We ran hybrid DFT (HSE06) on trigonal TiTaCN (P31m, No. 157) and found that its electronic density of states near the Fermi level (within about 0.4 eV) is 0.276 states/eV per atom. When trigonal ordered MgSe₀.₅Te₀.₅ (P3m1, No. 156) is calculated with DFT (PBEsol), the wavenumber of the lowest-lying optical phonon at the Brillouin zone centre (negative if imaginary) is 45.31 cm^-1, the isotropic average of the lattice thermal conductivity tensor at 300 K is 7.949 W/mK, the in-plane (⊥ c) lattice thermal conductivity at 300 K is 8.426 W/mK, the κ_L along the c axis at 300 K is 6.994 W/mK and the κ_l,avg (300 K, no isotope scattering) is 8.269 W/mK. We ran PBEsol+DMFT on V2In (I4/mmm) and found that its largest paramagnetic-state d-shell local moment at long times is 0.275 Bohr magnetons, its max. instantaneous d moment is 1.941 Bohr magnetons and its quasiparticle mass enhancement factor m*/m_b is 1.377. When monoclinic CaMnBr₄Cl₂ (C2, No. 5) is calculated with r2SCAN+rVV10 (remark: doubtful), the hole conductivity effective mass (directional harmonic mean) is 1.053 m_0. We ran DFT (PBEsol) on tetragonal BaPbF₄ (P4/mmm, No. 123) and found that its hole conductivity effective mass (directional harmonic mean) is 2.723 m_0, its isotropic shear modulus μ (Hill approximation) is 24.50 GPa, its isotropic Young's modulus in the Voigt–Reuss–Hill (VRH) scheme is 65.68 GPa, its Poisson's ratio (Hill) is 0.341 and its longitudinal sound velocity v_l (polycrystalline) is 3.975 km/s. We ran hybrid DFT (HSE06) on CaMgSb (I4/mmm) and found that its electronic density of states near the Fermi level (within about 0.2 eV) is 0.173 states/eV per atom, its isotropic shear modulus μ (Hill approximation) is 31.04 GPa, its isotropic Young's modulus in the Voigt–Reuss–Hill (VRH) scheme is 75.87 GPa, its stiffness matrix element C11 is 83.56 GPa, its stiffness matrix element C12 is 38.55 GPa and its stiffness matrix element C13 is 17.39 GPa. When rhombohedral TlVF₆ (R3̄m, No. 166) (on the lattice of TlTaF6) is calculated with rVV10 (remark: without LO-TO splitting), the highest Γ-point phonon frequency is 616 cm^-1. We ran DFT (PBEsol) on Mg4Bi6O13 (Amm2) and found that its calculated direct gap E_g,dir is 2.139 eV. We ran DFT (r2SCAN) on orthorhombic SiS₂ (Ibam, No. 72) (remark: without LO-TO splitting) and found that its highest Γ-point phonon frequency is 611 cm^-1. When SiS2 (bulk chain structure of edge-sharing tetrahedra, Ibam) is measured, the highest zone-centre phonon is 630 cm⁻¹ (Raman). When SrTe (P63/mmc) (+1.2% uniaxial strain along [11-20]) is calculated with GW (G0W0 from r2SCAN), the calculated E_g is 3.18 eV. Experimentally, unstrained SrTe (Fm-3m) has a smallest direct gap of 3.6 eV (optical spectroscopy). When rhombohedral CdMg₂S₂Se (R3m, No. 160) (at 4 GPa) is calculated with DFT (PBEsol) (remark: without LO-TO splitting), the highest Γ-point phonon frequency is 365 cm^-1. When tetragonal Rb₂AgIrCl₆ (I4/m, No. 87) is calculated with hybrid DFT (HSE06), the calculated E_g is 2.52 eV. When hexagonal NaLuO₂ (P6₃/mmc, No. 194) (-2% uniaxial strain along [1-100]) is calculated with PET-OMAD-S (machine-learned potential), the strain energy E_s is 4.423 meV/atom and the uniaxial normal stress (compression negative) is -5.322 GPa. When rhombohedral Pb₃Zn₂S₅ (R3m, No. 160) is calculated with r2SCAN+rVV10, the calculated E_g is 1.19 eV. When tetragonal ordered Cd₀.₂Hg₀.₄Zn₀.₄Te (I4̄m2, No. 119) is calculated with DFT (PBEsol), the formation energy from the elements is -0.28 eV atom⁻¹. We ran HSEsol on tetragonal PtNiCu₂ (P4/mmm, No. 123) and found that its electronic density of states near the Fermi level (within about 0.4 eV) is 0.482 states/eV per atom. We ran DFT (r2SCAN) on LiZn2ScO4 (I-42m) and found that its m_e* is 0.41 m_0. When hexagonal RbYO₂ (P6₃/mmc, No. 194) (on the lattice of CsYO2) is calculated with hybrid DFT (HSE06), the calculated E_g is 4.55 eV. When monoclinic KAlTe₂ (C2/c, No. 15) is calculated with r2SCAN+D3(BJ) (remark: without LO-TO splitting), the highest Γ-point phonon frequency is 357 cm^-1. We ran PET-OMAD-S (machine-learned potential) on rock-salt InSe (Fm-3m) (+1% uniaxial strain along [001]) and found that its strain energy E_s is 0.468 meV/atom and its uniaxial normal stress (compression negative) is 0.599 GPa. When monoclinic ordered AlSeCl₀.₅Br₀.₅ (Cm, No. 8) (on the lattice of Al2Te2ClBr) is calculated with PBEsol+D3(BJ)-ATM (remark: without LO-TO splitting), the highest Γ-point phonon frequency is 532 cm^-1. When rhombohedral Sc₂LaAl₉ (R3̄m, No. 166) is calculated with DFT (r2SCAN), the room-temperature resistivity is 30.8 μΩ cm. We ran PET-MAD-S 1.6 (machine-learned potential) on monoclinic ordered Cs₀.₅KRb₀.₅AuP (Pm, No. 6) (-1% biaxial strain in the (001) plane) and found that its volume per atom is 30.5 A^3/atom. When tetragonal FeSb₂ (I4/mcm, No. 140) (on the lattice of FeBi2) is calculated with TM, the electronic density of states near the Fermi level (within about 0.2 eV) is 0.613 states/eV per atom, the electron spin polarization in an energy window around E_F is -33.92 % and the maximum local spin moment is 2.658 Bohr magnetons.